Simulation summary

ZnSc2O4 (space group Fd-3m) by r2SCAN => formation energy -3.2 eV/atom
BeHF (space group P-1) by r2SCAN+rVV10 => formation energy -1.8 eV/atom
SrTi2O2 (space group R-3m) by r2SCAN => formation energy -2.2 eV/atom
V9Si6N2 (space group P312), no spin by r2SCAN => formation energy -0.7 eV/atom
NaGe2N3 (space group Cmc21) by PBE => formation energy -0.2 eV/atom
K2CuO2 (space group Cmmm) by r2SCAN+rVV10 => formation energy -1.2 eV/atom
SnSe (space group P-3m1) by vdW-DF-cx => formation energy -0.3 eV/atom; vs measured: SnSe (Pnma): formation enthalpy = -89.96 kJ/mol
Co2Be7Si2 (space group Pm) by r2SCAN => formation energy -0.1 eV/atom
GdAu2 (space group Imma) by r2SCAN => formation energy -0.8 eV/atom
BaMnSi (space group P4/nmm) by r2SCAN => formation energy -0.4 eV/atom
BaNiCrS3 (space group Cmcm) by r2SCAN => formation energy -1.3 eV/atom
cubic Cs2AgSbBr6 by r2SCAN => formation energy -1.2 eV/atom
MnCO3 (space group R3) by HSE06 => formation energy -1.7 eV/atom; vs measured: MnCO3 (trigonal, R-3c): formation enthalpy = -894 kJ/mol (298 K)
NaAlS2 (space group Pna21) by HSE06 => formation energy -1.4 eV/atom
BeB3O5F (space group P21) by r2SCAN => formation energy -2.7 eV/atom
Cs3ReO5 (space group Cmcm) by r2SCAN => formation energy -2.0 eV/atom